DFT results

In3Ga4AlAs8 [Pm], +2% biaxial strain in the (010) plane | DFT-HSE06 | calculated band gap 0.4 eV
orthorhombic CuCoRu₂Ta₄ [Amm2, #38] | DFT-PBEsol | calculated band gap 0.0 eV
rhombohedral NiLaO₃, [11̄00] axis strained uniaxially by -1.2% | r2SCAN+SOC | calculated band gap 0.0 eV; vs experimental value: unstrained NiLaO3 (R-3c): band gap 0 eV (a metal, no gap)
trigonal Ti₂TaS₂Se₄ [P3m1, #156] | r2SCAN+D3(BJ) | calculated band gap 0.0 eV
tetragonal PbIrBa [P4/nmm, #129] | DFT-r2SCAN | calculated band gap 0.0 eV
tetragonal BiOBr [P4/nmm], -4.5% biaxial strain in the (001) plane, other dimensions held | evGW0@r2SCAN | calculated band gap 3.8 eV; vs experimental value: unstrained BiOBr (tetragonal layered BiOBr, P4/nmm): band gap 2.79 eV (powder, UV-visible diffuse reflectance)
trigonal Pt₃Nb₂S₆Se₄ [P3m1, #156] | rev-vdW-DF2 | calculated band gap 0.0 eV
trigonal Al₄Ga₃InN₈ [P3m1, #156], pressurized to 3 GPa | DFT-HSE06 | calculated band gap 2.7 eV
Bi2Te3O10 [C2/c] | DSH | calculated band gap 5.0 eV
RhPt2Cu4Ni [I4/mmm], -1% biaxial strain in the (001) plane | HISS+SOC | calculated band gap 0.0 eV
NaTaO2 [P63/mmc] | r2SCAN0 | calculated band gap 3.3 eV
Mo2S3 [P21/m], +1.5% uniaxial strain along [010], other dimensions held | DFT-r2SCAN | calculated band gap 0.0 eV